First-principles data

1. Ta3Cu2N (P4132): r2SCAN net magnetic moment μ 0.00 μ_B/atom
2. La8Ga7VO24 (P-1): HSE06 theoretical electronic band gap 3.20 eV
3. Ga15AlTe8Se32 (I-4), (100) surface: r2SCAN E_surf 0.24 J/m^2
4. (110) NiGeTeO₆ surface (P4₂nm, #102): r2SCAN+U E_vac − E_VBM 7.25 eV
5. (001) KPtN surface (P4₂/mmc, #131): r2SCAN E_surf 0.50 J/m^2
6. NaGaP (C2/m, #12): QSGW with the vertex fundamental gap from vertex-corrected quasiparticle self-consistent GW 1.39 eV, Eg^dir (QSGW + vertex) 1.67 eV
7. V2SiO5 (P-1), (100) surface: r2SCAN E_surf 1.27 J/m^2
8. Ta₂V₂C₃ (C2/m, #12), interstitial aluminum atom: r2SCAN Eb of one added Al atom -4.16 eV, insertion voltage for a single Al atom -1.39 V, relaxation volume Ω_rel of an interstitial aluminum atom 16.1 Å³, change in total magnetic moment of the cell on adding one Al atom 0.00 μB
9. (103) ThWSi₂ surface (Pnma, #62): r2SCAN+rVV10 work function φ 3.94 eV
10. Sc₄TaN₅ (I4/m, #87): r2SCAN heat of formation -2.04 eV atom⁻¹
11. (112) TiPd₂ surface (I4/mmm, #139): r2SCAN work function φ 4.08 eV
12. (010) KGe₃AsP₂ surface (Pmc2₁, #26): r2SCAN+rVV10 E_vac − E_VBM 2.17 eV
13. V₂₀BeSi₄C₇ (Cmm2, #35): r2SCAN shear modulus μ 184 GPa, elastic modulus 442 GPa
14. CdAlSbS (R3m, #160): r2SCAN+rVV10, without spin-orbit coupling, at 300 K electron DOS mass 0.17 mₑ, hole DOS mass 1.05 mₑ
15. (110) Mg₂GaSbN₄ surface (Pmn2₁, #31): r2SCAN E_surf 1.44 J/m^2
16. BaInAlTe4 (P4/nbm): r2SCAN heat of formation -1.03 eV atom⁻¹
17. KPb₂(CO₃)₂F (P6₃/mmc, #194): the RPA on parting layers (on PBEsol's orbitals, with r2SCAN+rVV10's spacing and relaxation) RPA exfoliation energy 34.7 meV/Å²
18. Lu3SnO (Pm-3m): r2SCAN heat of formation -1.43 eV atom⁻¹
19. Ca3Cu8Sn4 (P63mc): r2SCAN heat of formation -0.31 eV atom⁻¹
20. Bi7WAs8S24 (P1): r2SCAN+rVV10 net magnetic moment μ 0.00 μ_B/atom
21. ZnScGaO₄ (R3m, #160): r2SCAN clamped-ion permittivity ε∞ computed with the r2SCAN functional 4.04
22. La4P2I3 (P-3m1), (0001) surface: r2SCAN+D4 work function φ 4.40 eV
23. CaSb₄Te₇ (P-3m1, #164): HSE06 theoretical lowest direct bandgap 0.48 eV, theoretical Eg^SOC 0.00 eV
24. W3TeO12 (P1): r2SCAN+rVV10 bulk modulus B 70 GPa
25. Al₅C₃N (P6₃/mmc, #194): r2SCAN bulk modulus B 180 GPa
26. CaIn₂O₄ (Fd-3m, #227): HSE06 theoretical lowest direct bandgap 3.56 eV, theoretical Eg^SOC 3.56 eV; vs experimental value: CaIn2O4 (orthorhombic, Pnma): band gap = 3.88 eV (powder, diffuse reflectance)
27. Dy5Bi4Te (I4/m): r2SCAN heat of formation -1.22 eV atom⁻¹
28. CuRhSnS4 (P4122): r2SCAN+rVV10 cell volume per atom 18.4 Å^3/atom
29. (10-17) Sc₄Te₂Se surface (R-3m, #166): RPBE (remark: on (10−17), next to Sc) dissociative adsorption barrier of gas-phase H₂ (RPBE) 0.06 eV, RPBE transition-state energy for H₂ dissociation 0.06 eV, RPBE dissociative adsorption energy of H₂ (adjacent fragments) -1.85 eV
30. (10-2) PrTaO₄ surface (P2₁/c, #14): r2SCAN E_surf 1.10 J/m^2
31. Hf₁₅Ge₁₆Bi (Cm, #8): r2SCAN cell volume per atom 18.6 Å^3/atom
32. hexagonal Dy₂O₃, interstitial bromine atom: r2SCAN, against HSE06's band edges (remark: 4f levels left out) acceptor level position above Ev 1.27 eV